Relaxed structures from a DFT study of Sb on Se's site in Bi2Se3 (R-3m)

They can include metastable forms and reference structures, such as a clean host or a free molecule. Learned potentials proposed many of the starting structures, and made any amorphous part.

A periodic cell (Bi38SbSe56, atomic moments summing to 0.6 μB), relaxed in r2SCAN+rVV10:
95
Lattice="-4.1447 9.5717 -9.76 -14.5063 3.5894 0 -4.1447 11.9646 9.76" pbc="T T T"
Bi -16.578 11.942 -7.858
Bi -12.459 11.963 -7.83
Bi -8.313 11.958 -7.845
Se -4.148 7.167 -6.306
Se -14.516 10.771 -6.296
Se -10.365 10.762 -6.299
Se -6.211 10.757 -6.303
Se -16.614 14.336 -6.28
Se -12.416 14.367 -6.296
Se -8.287 14.352 -6.311
Sb -4.134 9.571 -3.851
Se -6.247 5.942 -3.498
Se -10.362 5.971 -3.474
Se -16.551 9.531 -3.499
Se -12.432 9.563 -3.478
Se -8.334 9.568 -3.5
Se -14.465 13.162 -3.502
Se -10.359 13.16 -3.476
Se -6.238 13.199 -3.507
Se -16.552 16.794 -3.503
Se -12.435 16.759 -3.483
Se -8.287 16.756 -3.486
Bi -6.235 8.365 -2.078
Bi -16.549 11.964 -2.057
Bi -18.634 15.577 -2.064
Bi -12.428 4.782 -1.926
Bi -8.301 4.762 -1.921
Bi -4.131 4.795 -1.924
Bi -14.489 8.37 -1.919
Bi -10.378 8.366 -1.926
Bi -12.417 11.961 -1.925
Bi -8.276 11.97 -1.925
Bi -14.497 15.561 -1.927
Bi -10.355 15.563 -1.944
Bi -6.208 15.571 -1.934
Bi -12.423 19.149 -1.937
Bi -8.286 19.144 -1.933
Bi -16.574 19.166 -1.924
Se -10.365 3.586 0.006
Se -6.207 3.58 -0.004
Se -2.081 3.583 -0.016
Se -8.326 7.145 0.017
Se -12.426 7.163 0.004
Se -4.15 7.169 -0.027
Se -14.469 10.74 0.011
Se -10.348 10.763 -0.017
Se -6.223 10.758 -0.033
Se -16.575 14.357 -0.036
Se -12.431 14.357 -0.022
Se -8.293 14.36 -0.023
Se -14.501 17.943 -0.021
Se -10.361 17.944 -0.011
Se -18.652 17.989 0.003
Se -20.726 21.539 -0.004
Se -16.577 21.547 0
Se -12.43 21.532 -0.008
Bi -14.514 5.987 1.902
Bi -10.334 6 1.938
Bi -6.197 5.993 1.895
Bi -16.592 9.581 1.886
Bi -12.452 9.568 1.912
Bi -8.278 9.571 1.899
Bi -4.15 9.559 1.865
Bi -14.529 13.149 1.88
Bi -10.374 13.137 1.916
Bi -6.213 13.137 1.876
Bi -16.598 16.729 1.879
Bi -12.448 16.736 1.909
Bi -8.294 16.714 1.911
Bi -18.657 20.305 1.91
Bi -14.523 20.328 1.914
Bi -10.377 20.322 1.896
Se -6.198 8.379 3.444
Se -16.587 11.967 3.437
Se -8.278 11.959 3.444
Se -18.654 15.536 3.431
Se -14.519 15.541 3.436
Se -6.225 15.529 3.45
Se -14.512 8.37 3.451
Se -10.337 8.374 3.466
Se -12.438 11.964 3.453
Se -10.363 15.537 3.453
Se -16.573 19.125 3.453
Se -12.439 19.13 3.452
Se -14.503 10.782 6.279
Se -10.36 10.77 6.282
Se -6.211 10.768 6.274
Se -16.576 14.356 6.286
Se -12.432 14.351 6.287
Se -8.29 14.36 6.285
Se -18.644 17.942 6.288
Bi -14.5 13.163 7.836
Bi -10.346 13.157 7.831
Bi -6.212 13.159 7.823
Se -4.152 11.958 9.749

A periodic cell (Bi38SbSe56, charge +3), relaxed in r2SCAN+rVV10:
95
Lattice="-4.1447 9.5717 -9.76 -14.5063 3.5894 0 -4.1447 11.9646 9.76" pbc="T T T"
Se -4.154 9.591 -9.732
Bi -16.625 11.841 -7.857
Bi -8.482 12.019 -7.89
Bi -12.534 11.946 -7.773
Se -4.164 7.06 -6.317
Se -14.562 10.736 -6.268
Se -10.404 10.77 -6.274
Se -12.471 14.423 -6.259
Se -8.311 14.369 -6.237
Se -6.08 10.692 -6.138
Se -16.684 14.265 -6.122
Sb -4.15 9.968 -4.541
Se -10.37 5.944 -3.457
Se -12.457 9.563 -3.486
Se -10.348 13.168 -3.482
Se -6.268 13.262 -3.509
Se -12.45 16.771 -3.453
Se -8.301 16.782 -3.465
Se -16.519 16.895 -3.513
Se -6.243 5.945 -3.39
Se -16.562 9.546 -3.427
Se -8.301 9.499 -3.414
Se -14.505 13.147 -3.415
Bi -18.618 15.668 -2.23
Bi -8.383 4.702 -1.97
Bi -14.503 8.308 -1.956
Bi -10.435 8.394 -1.962
Bi -4.129 4.777 -1.912
Bi -12.363 11.999 -1.933
Bi -8.271 11.968 -1.882
Bi -14.49 15.582 -1.88
Bi -10.352 15.559 -1.945
Bi -6.223 15.596 -1.904
Bi -16.575 19.21 -1.872
Bi -12.447 19.156 -1.919
Bi -8.306 19.16 -1.932
Bi -6.379 8.25 -1.764
Bi -16.422 11.908 -1.786
Se -14.603 10.8 -0.076
Se -8.305 7.169 0.019
Se -4.171 7.162 0.044
Se -6.21 10.745 -0.039
Se -10.362 10.756 -0.025
Se -8.303 14.316 -0.037
Se -16.605 14.353 -0.036
Se -12.451 14.353 -0.029
Se -18.66 17.97 -0.015
Se -14.508 17.959 0.003
Se -10.375 17.954 0.01
Se -20.739 21.557 0.023
Se -12.429 21.563 0.047
Se -10.374 3.631 0.062
Se -6.173 3.578 0.128
Se -2.061 3.571 0.083
Se -12.442 7.163 0.061
Se -16.587 21.593 0.051
Bi -14.522 6.062 1.814
Bi -10.264 6.054 1.94
Bi -4.125 9.608 1.923
Bi -8.215 9.695 1.924
Bi -14.552 13.215 1.92
Bi -10.394 13.166 1.924
Bi -6.198 13.166 1.897
Bi -8.317 16.65 1.902
Bi -16.601 16.749 1.894
Bi -12.469 16.735 1.923
Bi -10.386 20.223 1.891
Bi -18.666 20.279 1.91
Bi -14.545 20.331 1.939
Bi -6.171 6.046 2.034
Bi -16.616 9.59 1.989
Bi -12.392 9.584 1.997
Se -14.491 8.39 3.464
Se -10.331 8.424 3.462
Se -6.208 8.456 3.502
Se -16.581 11.997 3.487
Se -12.458 11.983 3.465
Se -8.289 12.013 3.472
Se -10.381 15.536 3.469
Se -6.232 15.517 3.461
Se -18.65 15.573 3.463
Se -14.531 15.56 3.47
Se -16.587 19.115 3.47
Se -12.44 19.113 3.466
Se -14.514 10.802 6.315
Se -10.371 10.802 6.306
Se -6.234 10.788 6.296
Se -12.446 14.326 6.291
Se -16.584 14.359 6.301
Se -8.295 14.363 6.314
Se -18.658 17.909 6.282
Bi -10.346 13.147 7.853
Bi -6.229 13.143 7.851
Bi -14.522 13.155 7.866
Bi -16.621 16.709 7.856

A periodic cell (Bi38SbSe56, charge +4, atomic moments summing to 0.6 μB), relaxed in r2SCAN+rVV10:
95
Lattice="-4.1447 9.5717 -9.76 -14.5063 3.5894 0 -4.1447 11.9646 9.76" pbc="T T T"
Bi -16.585 11.885 -7.951
Bi -8.484 12.034 -7.922
Bi -12.499 11.945 -7.791
Se -4.148 7.195 -6.292
Se -14.558 10.708 -6.299
Se -10.39 10.782 -6.284
Se -12.473 14.397 -6.27
Se -6.1 10.723 -6.189
Se -16.658 14.313 -6.155
Se -8.301 14.355 -6.234
Sb -4.154 9.737 -4.821
Se -10.354 5.981 -3.47
Se -12.441 9.589 -3.478
Se -10.329 13.18 -3.457
Se -8.3 16.771 -3.467
Se -6.226 6.007 -3.385
Se -16.565 9.589 -3.418
Se -8.275 9.554 -3.389
Se -14.491 13.146 -3.396
Se -6.207 13.207 -3.437
Se -16.564 16.826 -3.438
Se -12.442 16.763 -3.445
Bi -8.358 4.742 -1.997
Bi -14.496 8.335 -1.96
Bi -10.419 8.419 -1.958
Bi -18.601 15.654 -1.969
Bi -4.127 4.81 -1.913
Bi -12.351 12.006 -1.902
Bi -8.258 11.978 -1.868
Bi -14.479 15.584 -1.868
Bi -10.352 15.564 -1.93
Bi -6.22 15.592 -1.936
Bi -16.553 19.203 -1.886
Bi -12.44 19.153 -1.922
Bi -8.3 19.171 -1.949
Bi -16.402 11.935 -1.75
Bi -6.358 8.303 -1.704
Se -18.652 17.843 -0.08
Se -14.499 3.613 0.006
Se -10.364 3.633 0.044
Se -12.431 7.181 0.043
Se -8.287 7.188 0.024
Se -14.581 10.805 -0.05
Se -10.35 10.762 0.008
Se -6.212 10.758 0.021
Se -16.581 14.359 0.022
Se -12.433 14.356 0.005
Se -8.285 14.376 0.035
Se -14.503 17.961 0.016
Se -10.356 17.965 0.031
Se -20.735 21.559 0.027
Se -16.585 21.573 0.03
Se -12.43 21.568 0.036
Se -6.188 3.594 0.113
Se -2.057 3.589 0.067
Se -4.171 7.176 0.066
Bi -14.513 6.097 1.77
Bi -10.428 20.256 1.819
Bi -10.232 6.046 1.897
Bi -10.389 13.168 1.944
Bi -8.31 16.636 1.906
Bi -16.573 16.74 1.945
Bi -12.455 16.743 1.937
Bi -18.653 20.311 1.936
Bi -14.544 20.331 1.937
Bi -16.606 9.593 2.004
Bi -12.38 9.583 2.006
Bi -4.116 9.602 1.977
Bi -8.229 9.681 1.99
Bi -14.518 13.207 1.972
Bi -6.2 13.156 1.964
Bi -6.158 6.047 2.05
Se -14.486 8.385 3.462
Se -10.337 8.385 3.48
Se -6.201 8.44 3.54
Se -16.563 11.988 3.518
Se -12.439 11.973 3.499
Se -8.287 12.012 3.518
Se -10.364 15.546 3.482
Se -6.216 15.54 3.477
Se -18.632 15.575 3.507
Se -14.506 15.568 3.506
Se -16.587 19.136 3.485
Se -12.427 19.141 3.456
Se -14.504 10.794 6.309
Se -10.36 10.796 6.298
Se -6.234 10.792 6.292
Se -12.436 14.346 6.28
Se -16.579 14.365 6.29
Se -8.297 14.387 6.312
Se -18.655 17.934 6.271
Bi -14.513 13.157 7.847
Bi -10.352 13.162 7.832
Bi -6.226 13.165 7.827
Bi -16.61 16.729 7.825

A periodic cell (Bi38SbSe56, charge -1), relaxed in r2SCAN+rVV10:
95
Lattice="-4.1447 9.5717 -9.76 -14.5063 3.5894 0 -4.1447 11.9646 9.76" pbc="T T T"
Bi -8.309 11.972 -7.852
Bi -16.562 11.968 -7.83
Bi -12.452 11.971 -7.822
Se -4.159 7.142 -6.293
Se -14.509 10.799 -6.268
Se -10.371 10.769 -6.282
Se -6.255 10.771 -6.296
Se -16.581 14.366 -6.286
Se -12.41 14.363 -6.279
Se -8.291 14.36 -6.3
Sb -4.147 9.566 -3.891
Se -10.372 5.98 -3.487
Se -6.233 5.952 -3.513
Se -16.568 9.542 -3.513
Se -12.433 9.568 -3.484
Se -8.319 9.565 -3.51
Se -14.475 13.17 -3.515
Se -10.365 13.151 -3.484
Se -6.238 13.177 -3.512
Se -12.423 16.748 -3.494
Se -8.279 16.745 -3.486
Se -16.554 16.77 -3.516
Bi -16.615 11.984 -2.054
Bi -18.652 15.508 -2.054
Bi -6.178 8.394 -2.048
Bi -12.435 4.788 -1.926
Bi -8.288 4.794 -1.924
Bi -4.147 4.791 -1.941
Bi -14.507 8.383 -1.923
Bi -10.353 8.371 -1.923
Bi -12.442 11.96 -1.928
Bi -8.282 11.954 -1.931
Bi -14.511 15.549 -1.941
Bi -10.36 15.547 -1.941
Bi -6.21 15.545 -1.928
Bi -16.585 19.136 -1.93
Bi -12.433 19.14 -1.941
Bi -8.287 19.141 -1.928
Se -10.38 3.58 0
Se -6.226 3.593 -0.026
Se -2.082 3.583 -0.015
Se -12.441 7.162 0.011
Se -8.333 7.15 0.026
Se -4.135 7.17 -0.018
Se -14.448 10.732 0.041
Se -10.352 10.758 -0.003
Se -6.211 10.766 -0.02
Se -8.29 14.336 -0.02
Se -16.565 14.363 -0.015
Se -12.43 14.358 -0.01
Se -14.502 17.946 -0.01
Se -10.366 17.944 -0.009
Se -18.649 18.01 0.041
Se -20.728 21.543 0.001
Se -16.581 21.544 -0.001
Se -12.438 21.529 -0.01
Se -8.304 21.53 -0.006
Bi -14.496 5.986 1.924
Bi -10.321 6.016 1.918
Bi -6.212 5.994 1.894
Bi -16.581 9.578 1.895
Bi -12.45 9.576 1.926
Bi -8.283 9.559 1.907
Bi -4.145 9.563 1.881
Bi -10.365 13.142 1.931
Bi -6.208 13.139 1.891
Bi -14.52 13.15 1.893
Bi -16.591 16.736 1.894
Bi -12.444 16.737 1.924
Bi -8.287 16.725 1.911
Bi -18.655 20.309 1.917
Bi -14.522 20.337 1.927
Bi -10.373 20.329 1.911
Se -14.514 8.367 3.483
Se -10.324 8.373 3.49
Se -6.193 8.373 3.463
Se -16.583 11.963 3.46
Se -12.436 11.969 3.483
Se -8.281 11.957 3.47
Se -18.65 15.539 3.46
Se -14.515 15.545 3.466
Se -10.365 15.541 3.475
Se -6.228 15.536 3.473
Se -16.577 19.135 3.482
Se -12.445 19.136 3.475
Se -14.507 10.766 6.271
Se -10.368 10.763 6.271
Se -6.212 10.765 6.266
Se -16.579 14.356 6.274
Se -12.44 14.359 6.275
Se -8.294 14.352 6.268
Se -18.652 17.95 6.276
Bi -14.506 13.162 7.836
Bi -10.367 13.16 7.825
Bi -6.219 13.159 7.824

A periodic cell (Bi38SbSe56, charge +1), relaxed in r2SCAN+rVV10:
95
Lattice="-4.1447 9.5717 -9.76 -14.5063 3.5894 0 -4.1447 11.9646 9.76" pbc="T T T"
Se -4.175 9.569 -9.728
Bi -16.65 11.885 -7.767
Bi -12.485 11.978 -7.811
Bi -8.374 11.984 -7.831
Se -4.2 7.106 -6.254
Se -10.396 10.771 -6.254
Se -6.309 10.761 -6.25
Se -12.407 14.4 -6.285
Se -8.284 14.371 -6.271
Se -14.532 10.779 -6.246
Se -16.944 14.167 -5.978
Sb -4.006 9.659 -3.914
Se -6.286 5.929 -3.5
Se -10.41 5.954 -3.471
Se -16.563 9.526 -3.511
Se -8.372 9.536 -3.503
Se -12.46 9.551 -3.486
Se -10.359 13.149 -3.488
Se -14.422 13.169 -3.525
Se -6.24 13.204 -3.51
Se -16.536 16.834 -3.52
Se -12.427 16.758 -3.495
Se -8.291 16.76 -3.487
Bi -6.265 8.352 -2.153
Bi -16.477 11.965 -2.075
Bi -18.601 15.645 -2.063
Bi -8.38 4.72 -1.915
Bi -4.164 4.792 -1.91
Bi -10.463 8.338 -1.911
Bi -14.523 8.352 -1.913
Bi -8.28 11.949 -1.905
Bi -12.403 11.954 -1.919
Bi -10.364 15.543 -1.948
Bi -14.486 15.57 -1.915
Bi -6.231 15.562 -1.928
Bi -12.445 19.141 -1.94
Bi -8.315 19.143 -1.92
Bi -16.581 19.186 -1.917
Se -6.228 10.73 -0.051
Se -10.387 3.591 0.027
Se -6.234 3.598 -0.005
Se -2.097 3.579 0.014
Se -12.45 7.159 0.029
Se -4.181 7.184 -0.045
Se -14.468 10.736 0.029
Se -10.35 10.755 0
Se -8.301 14.334 -0.015
Se -16.57 14.362 -0.037
Se -12.436 14.358 -0.017
Se -14.508 17.945 -0.005
Se -10.379 17.943 0.01
Se -18.659 18 0.037
Se -12.455 21.532 0.017
Se -20.746 21.552 0.04
Se -16.598 21.558 0.028
Se -8.359 7.144 0.054
Bi -6.148 6.019 1.921
Bi -10.238 6.077 1.914
Bi -16.591 9.597 1.894
Bi -12.461 9.567 1.927
Bi -8.236 9.629 1.93
Bi -4.12 9.584 1.878
Bi -6.199 13.141 1.898
Bi -14.521 13.165 1.905
Bi -16.583 16.738 1.906
Bi -12.457 16.735 1.941
Bi -8.308 16.674 1.935
Bi -18.66 20.311 1.938
Bi -10.421 20.308 1.903
Bi -14.619 5.969 2
Bi -10.376 13.133 1.952
Bi -14.546 20.341 1.95
Se -14.544 8.388 3.493
Se -10.31 8.391 3.475
Se -6.179 8.4 3.471
Se -16.588 11.978 3.465
Se -12.451 11.961 3.487
Se -8.281 11.981 3.497
Se -18.65 15.54 3.464
Se -14.523 15.543 3.484
Se -10.38 15.53 3.501
Se -6.232 15.514 3.488
Se -16.591 19.123 3.499
Se -12.464 19.128 3.492
Se -14.521 10.782 6.281
Se -10.375 10.775 6.268
Se -6.226 10.766 6.271
Se -16.6 14.35 6.283
Se -12.47 14.338 6.275
Se -8.309 14.353 6.284
Se -18.675 17.931 6.28
Bi -6.243 13.146 7.838
Bi -10.381 13.164 7.827
Bi -16.635 16.724 7.848
Bi -14.542 13.154 7.852

A periodic cell (Bi38SbSe56, charge +3), relaxed in r2SCAN+rVV10:
95
Lattice="-4.1447 9.5717 -9.76 -14.5063 3.5894 0 -4.1447 11.9646 9.76" pbc="T T T"
Se -4.15 9.586 -9.734
Bi -16.606 11.844 -7.852
Bi -8.466 12.033 -7.886
Bi -12.514 11.948 -7.764
Se -4.154 7.062 -6.299
Se -14.555 10.744 -6.243
Se -10.389 10.776 -6.245
Se -16.676 14.29 -6.154
Se -12.468 14.422 -6.233
Se -8.313 14.378 -6.22
Se -6.062 10.682 -6.096
Sb -4.11 9.934 -4.536
Se -10.373 5.94 -3.485
Se -16.57 9.547 -3.454
Se -12.456 9.552 -3.512
Se -14.532 13.151 -3.452
Se -10.359 13.17 -3.509
Se -6.267 13.254 -3.547
Se -12.452 16.776 -3.48
Se -8.299 16.773 -3.49
Se -16.526 16.885 -3.542
Se -6.242 5.96 -3.406
Se -8.3 9.487 -3.422
Bi -18.634 15.648 -2.245
Bi -8.387 4.712 -1.975
Bi -14.511 8.309 -1.969
Bi -10.439 8.383 -1.962
Bi -12.389 11.991 -1.954
Bi -10.367 15.556 -1.956
Bi -4.141 4.775 -1.919
Bi -8.289 11.966 -1.9
Bi -14.504 15.58 -1.898
Bi -6.229 15.578 -1.921
Bi -8.313 19.147 -1.941
Bi -16.587 19.196 -1.885
Bi -12.451 19.152 -1.924
Bi -16.436 11.899 -1.797
Bi -6.378 8.261 -1.746
Se -14.599 10.796 -0.079
Se -8.297 7.172 0.018
Se -10.374 10.765 -0.041
Se -6.225 10.754 -0.036
Se -8.304 14.32 -0.042
Se -16.606 14.355 -0.033
Se -12.455 14.354 -0.033
Se -18.661 17.972 -0.003
Se -14.51 17.959 0.006
Se -10.375 17.953 0.014
Se -20.732 21.547 0.022
Se -10.357 3.638 0.067
Se -6.176 3.582 0.131
Se -2.066 3.576 0.07
Se -12.441 7.164 0.062
Se -4.184 7.16 0.05
Se -16.584 21.583 0.055
Se -12.431 21.558 0.05
Bi -14.519 6.056 1.824
Bi -4.123 9.616 1.934
Bi -8.217 9.694 1.921
Bi -14.545 13.22 1.924
Bi -10.383 13.171 1.934
Bi -6.195 13.176 1.915
Bi -12.456 16.74 1.934
Bi -8.305 16.658 1.911
Bi -16.593 16.758 1.913
Bi -10.37 20.233 1.906
Bi -18.651 20.283 1.926
Bi -10.278 6.05 1.962
Bi -6.18 6.053 2.036
Bi -16.615 9.596 1.992
Bi -12.389 9.593 2.001
Bi -14.525 20.337 1.955
Se -14.494 8.402 3.48
Se -10.332 8.431 3.484
Se -6.22 8.462 3.52
Se -16.588 12.004 3.506
Se -12.452 11.99 3.487
Se -8.29 12.01 3.491
Se -10.378 15.537 3.493
Se -6.229 15.523 3.49
Se -18.653 15.576 3.489
Se -14.528 15.559 3.493
Se -16.581 19.118 3.501
Se -12.431 19.113 3.496
Se -14.514 10.801 6.291
Se -10.373 10.8 6.289
Se -6.232 10.78 6.276
Se -12.447 14.328 6.275
Se -16.587 14.352 6.283
Se -8.299 14.357 6.295
Se -18.655 17.902 6.264
Bi -10.357 13.144 7.847
Bi -6.236 13.136 7.844
Bi -16.621 16.703 7.847
Bi -14.526 13.149 7.854

A periodic cell (Bi38SbSe56, charge +2, atomic moments summing to 0.6 μB), relaxed in r2SCAN+rVV10:
95
Lattice="-4.1447 9.5717 -9.76 -14.5063 3.5894 0 -4.1447 11.9646 9.76" pbc="T T T"
Se -4.146 9.567 -9.724
Bi -8.434 12.019 -7.866
Bi -16.57 11.919 -7.831
Bi -12.5 11.941 -7.755
Se -4.129 7.088 -6.266
Se -8.32 14.378 -6.252
Se -14.536 10.745 -6.228
Se -10.381 10.763 -6.247
Se -16.575 14.344 -6.234
Se -12.438 14.392 -6.238
Se -6.001 10.609 -5.995
Sb -4.307 9.741 -4.193
Se -10.356 5.936 -3.473
Se -6.235 5.91 -3.494
Se -16.55 9.533 -3.469
Se -12.428 9.529 -3.496
Se -8.359 9.518 -3.494
Se -14.515 13.144 -3.48
Se -10.344 13.173 -3.512
Se -6.258 13.244 -3.529
Se -16.551 16.838 -3.537
Se -12.443 16.772 -3.493
Se -8.295 16.771 -3.494
Bi -18.653 15.634 -2.153
Bi -6.237 8.346 -2.09
Bi -8.338 4.769 -1.959
Bi -14.491 8.294 -1.958
Bi -12.382 11.972 -1.978
Bi -10.368 15.557 -1.959
Bi -4.105 4.768 -1.912
Bi -10.386 8.362 -1.915
Bi -8.276 11.96 -1.908
Bi -14.506 15.563 -1.925
Bi -6.222 15.595 -1.925
Bi -12.438 19.148 -1.931
Bi -8.298 19.148 -1.933
Bi -16.583 19.174 -1.909
Bi -16.43 11.88 -1.825
Se -14.582 10.794 -0.092
Se -10.35 3.593 0.049
Se -2.073 3.574 0.032
Se -8.285 7.169 0.003
Se -4.165 7.172 -0.011
Se -10.382 10.765 -0.037
Se -6.23 10.75 -0.046
Se -16.601 14.348 -0.046
Se -12.453 14.345 -0.038
Se -8.304 14.328 -0.037
Se -14.509 17.946 -0.001
Se -18.659 17.975 0.003
Se -10.367 17.952 0.024
Se -20.727 21.545 0.021
Se -16.576 21.558 0.043
Se -6.139 3.543 0.13
Se -12.467 7.157 0.057
Se -12.418 21.54 0.051
Bi -14.451 5.995 1.938
Bi -10.297 6.007 1.936
Bi -16.631 9.573 1.939
Bi -8.247 9.621 1.884
Bi -4.148 9.585 1.894
Bi -6.209 13.133 1.896
Bi -14.548 13.196 1.924
Bi -10.383 13.151 1.936
Bi -16.599 16.742 1.914
Bi -12.454 16.723 1.928
Bi -8.286 16.669 1.925
Bi -10.349 20.23 1.947
Bi -18.659 20.292 1.933
Bi -14.519 20.321 1.945
Bi -6.22 6.044 1.975
Bi -12.398 9.563 2.01
Se -14.511 8.399 3.49
Se -10.356 8.414 3.495
Se -6.228 8.433 3.495
Se -16.604 11.983 3.475
Se -12.459 11.98 3.489
Se -8.296 11.974 3.47
Se -18.661 15.546 3.472
Se -14.529 15.544 3.489
Se -10.371 15.527 3.488
Se -6.227 15.508 3.487
Se -16.582 19.109 3.495
Se -12.437 19.094 3.498
Se -14.506 10.794 6.278
Se -10.362 10.784 6.275
Se -6.221 10.772 6.275
Se -16.576 14.349 6.283
Se -12.422 14.341 6.29
Se -8.281 14.34 6.289
Se -18.638 17.89 6.268
Bi -10.342 13.132 7.839
Bi -14.502 13.153 7.848
Bi -6.224 13.138 7.853
Bi -16.599 16.7 7.86

A periodic cell (Bi38SbSe56, charge +5), relaxed in r2SCAN+rVV10 with forces of up to 0.12 eV/Å left:
95
Lattice="-4.1447 9.5717 -9.76 -14.5063 3.5894 0 -4.1447 11.9646 9.76" pbc="T T T"
Bi -16.535 11.928 -8.058
Bi -8.477 12.049 -7.952
Bi -12.456 11.949 -7.804
Se -14.555 10.746 -6.294
Se -10.375 10.788 -6.28
Se -16.624 14.326 -6.266
Se -12.473 14.387 -6.271
Se -4.136 7.302 -6.248
Se -6.098 10.739 -6.231
Se -8.301 14.351 -6.24
Sb -4.128 9.58 -5.031
Se -10.355 5.987 -3.532
Se -16.574 9.589 -3.462
Se -12.439 9.586 -3.526
Se -10.338 13.168 -3.497
Se -6.197 13.172 -3.452
Se -12.451 16.747 -3.494
Se -8.315 16.752 -3.527
Se -6.237 6.015 -3.431
Se -8.261 9.55 -3.43
Se -14.509 13.144 -3.443
Se -16.592 16.77 -3.444
Bi -8.355 4.757 -2.05
Bi -14.499 8.34 -1.993
Bi -10.429 8.41 -1.986
Bi -10.386 15.545 -1.974
Bi -6.24 15.588 -2.018
Bi -12.447 19.132 -1.957
Bi -8.305 19.159 -1.993
Bi -4.137 4.804 -1.942
Bi -8.278 11.924 -1.927
Bi -12.377 11.989 -1.932
Bi -14.496 15.566 -1.89
Bi -16.54 19.191 -1.928
Bi -16.408 11.913 -1.783
Bi -18.605 15.735 -1.79
Bi -6.345 8.286 -1.694
Se -14.586 10.805 -0.074
Se -18.655 17.852 -0.073
Se -10.36 3.624 0.021
Se -2.068 3.591 0.019
Se -12.418 7.181 0.004
Se -8.276 7.189 -0.011
Se -4.183 7.169 0.049
Se -10.363 10.759 -0.012
Se -6.245 10.752 0.041
Se -12.428 14.344 0.001
Se -16.572 14.358 0.04
Se -14.512 17.956 0.005
Se -10.354 17.962 0.021
Se -20.728 21.545 0.004
Se -16.594 21.546 0.001
Se -12.434 21.558 0.016
Se -6.202 3.59 0.079
Se -8.283 14.393 0.062
Bi -14.509 6.088 1.734
Bi -10.469 20.291 1.743
Bi -8.304 16.54 1.823
Bi -10.246 6.033 1.885
Bi -10.405 13.134 1.948
Bi -12.445 16.739 1.925
Bi -14.546 20.333 1.933
Bi -6.163 6.04 2.028
Bi -16.605 9.589 1.993
Bi -12.38 9.567 1.993
Bi -4.113 9.582 1.992
Bi -8.246 9.655 1.987
Bi -6.198 13.118 2.024
Bi -14.508 13.19 1.983
Bi -16.545 16.74 1.982
Bi -18.641 20.366 1.993
Se -12.42 19.156 3.441
Se -14.497 8.367 3.451
Se -10.364 8.36 3.493
Se -6.22 8.421 3.547
Se -12.439 11.949 3.522
Se -16.565 11.972 3.535
Se -8.298 11.982 3.542
Se -10.357 15.531 3.47
Se -6.227 15.536 3.488
Se -18.622 15.553 3.543
Se -14.492 15.557 3.528
Se -16.582 19.149 3.518
Se -6.239 10.771 6.246
Se -16.578 14.349 6.239
Se -12.435 14.345 6.227
Se -18.661 17.937 6.217
Se -14.5 10.776 6.251
Se -10.357 10.783 6.251
Se -8.307 14.381 6.265
Bi -14.519 13.133 7.798
Bi -10.38 13.163 7.787
Bi -6.235 13.16 7.771
Bi -16.62 16.727 7.766
Se -18.637 15.566 9.717

A periodic cell (Bi38SbSe56, charge +4, atomic moments summing to 0.7 μB), relaxed in r2SCAN+rVV10:
95
Lattice="-4.1447 9.5717 -9.76 -14.5063 3.5894 0 -4.1447 11.9646 9.76" pbc="T T T"
Bi -16.508 11.954 -8.02
Bi -8.441 12.058 -7.903
Bi -12.443 11.965 -7.77
Se -14.539 10.751 -6.254
Se -16.591 14.344 -6.293
Se -4.138 7.293 -6.21
Se -6.091 10.709 -6.16
Se -10.373 10.794 -6.242
Se -12.458 14.394 -6.243
Se -8.309 14.368 -6.216
Sb -4.111 9.55 -4.944
Se -10.335 5.999 -3.502
Se -12.427 9.579 -3.489
Se -10.353 13.176 -3.487
Se -12.458 16.757 -3.481
Se -8.317 16.764 -3.508
Se -6.214 6.018 -3.45
Se -16.573 9.601 -3.443
Se -8.274 9.569 -3.448
Se -14.545 13.148 -3.434
Se -6.208 13.176 -3.436
Se -16.617 16.752 -3.43
Bi -8.311 4.823 -1.998
Bi -14.494 8.356 -1.953
Bi -10.399 15.549 -1.959
Bi -6.24 15.595 -1.992
Bi -8.298 19.166 -1.964
Bi -4.126 4.812 -1.923
Bi -10.376 8.414 -1.932
Bi -6.154 8.409 -1.881
Bi -8.294 11.929 -1.921
Bi -12.413 11.988 -1.921
Bi -14.522 15.561 -1.888
Bi -12.45 19.142 -1.933
Bi -16.554 19.177 -1.914
Bi -16.476 11.918 -1.751
Bi -18.65 15.703 -1.748
Se -14.492 3.609 -0.007
Se -10.355 3.609 0.034
Se -2.071 3.597 0.042
Se -12.44 7.19 0.03
Se -8.24 7.216 0.006
Se -14.588 10.818 -0.048
Se -10.381 10.773 0.007
Se -6.246 10.763 0.047
Se -12.435 14.353 0.025
Se -18.659 17.86 -0.05
Se -14.517 17.96 0.029
Se -10.355 17.967 0.044
Se -20.719 21.549 0.022
Se -16.591 21.543 0.022
Se -6.183 3.585 0.112
Se -4.177 7.186 0.051
Se -16.581 14.367 0.063
Se -8.287 14.4 0.085
Se -12.423 21.558 0.052
Bi -14.482 6.08 1.796
Bi -10.203 6.071 1.835
Bi -8.293 16.562 1.841
Bi -10.457 20.292 1.788
Bi -12.442 16.747 1.946
Bi -6.196 6.051 2.025
Bi -16.611 9.59 2.004
Bi -12.403 9.575 2.015
Bi -8.266 9.636 1.984
Bi -4.134 9.583 2.011
Bi -10.407 13.141 1.976
Bi -6.206 13.112 2.047
Bi -14.515 13.196 2.007
Bi -16.549 16.747 2.012
Bi -14.534 20.342 1.958
Bi -18.641 20.375 2.013
Se -14.51 8.386 3.495
Se -10.37 8.378 3.513
Se -10.355 15.539 3.496
Se -6.226 15.536 3.513
Se -16.579 19.156 3.547
Se -12.427 19.154 3.481
Se -6.238 8.424 3.571
Se -16.581 11.978 3.559
Se -12.448 11.962 3.555
Se -8.306 11.976 3.565
Se -18.63 15.552 3.576
Se -14.494 15.566 3.56
Se -14.505 10.782 6.266
Se -10.36 10.787 6.269
Se -6.234 10.779 6.269
Se -16.574 14.361 6.261
Se -12.416 14.373 6.271
Se -8.302 14.385 6.282
Se -18.651 17.944 6.253
Bi -14.503 13.152 7.824
Bi -10.377 13.167 7.815
Bi -6.231 13.172 7.805
Bi -16.596 16.741 7.802
